Computed values

r2SCAN meta-GGA predicts that Na2(NO2)(NO3) (P1) has a bulk modulus K of 22 GPa.

r2SCAN meta-GGA gives Li₄Ca₃Si₂N₆ (C2/m) a mass per unit volume of 2.87 g/cm^3, a signed distance to the hull of all other phases (positive above) of -28 meV per atom and a cohesive energy (E_coh) of 4.53 eV atom⁻¹.

r2SCAN meta-GGA gives Eu₂MgH₆ (P3̄m1) a shear modulus of elasticity of 43 GPa and a Young's modulus E of 101 GPa.

HSE06 hybrid DFT predicts that LiAg₃HfS₄ (P4̄3m) has a calculated bandgap of 2.44 eV.

r2SCAN meta-GGA gives spinel Cu2GeO4 (I41/amd) a mass per unit volume of 5.79 g/cm^3, a signed distance to the hull of all other phases (positive above) of 42 meV per atom and a cohesive energy (E_coh) of 4.47 eV atom⁻¹.

GGA-PBE predicts that Cr₂Fe₃Ge₂ (R3m) has a calculated bandgap of 0.00 eV.

r²SCAN linear response, mean field gives PdF₂ (palladium(II) fluoride) (I4₁/amd) a linear-response MFA antiferromagnetic transition temperature T_N of 536 K.

HSEsol gives MgCd₂WO₆ (I4/m) a volume per atom of 11.2 Å³/atom.

r²SCAN+U predicts that MnHAsO₃ (P2₁) has a largest atomic magnetic moment of 4.04 μB, a magnetization of 0.00 T and an energy of the lowest non-ferromagnetic order relative to the ferromagnetic state of -20 meV per magnetic atom.

r2SCAN meta-GGA predicts that SrZn2Sb2 (Pnma) has an E_f of -0.58 eV atom⁻¹.

GGA-PBE predicts that NbFeAs (P-62m) has an E_f of -0.42 eV atom⁻¹.

r2SCAN meta-GGA predicts that FeGe₂S₅ (C222₁) has an E_f of -0.42 eV atom⁻¹.

GGA-PBE gives La₂Ce₂Al₃O₁₀ (I4/mmm) a net spin moment of 0.13 μB per atom.

r²SCAN+rVV10 gives KNd(SO₄)₂ (P1̄) a mass per unit volume of 4.03 g/cm^3 and a signed distance to the hull of all other phases (positive above) of -41 meV per atom. In experiments on it, the density is 3.7 g/cm³ (triclinic, pycnometry).

r²SCAN+rVV10 predicts that UAsTe (P4/nmm) has a volume per atom of 25.8 Å³/atom. When it is measured, the volume is 25.36 Å³/atom (diffraction).

r²SCAN+U predicts that Li₁₅Mn₇SbO₂₄ (C2) (remark: the magnetic order is undecided) has a net spin moment of 0.45 μB per atom.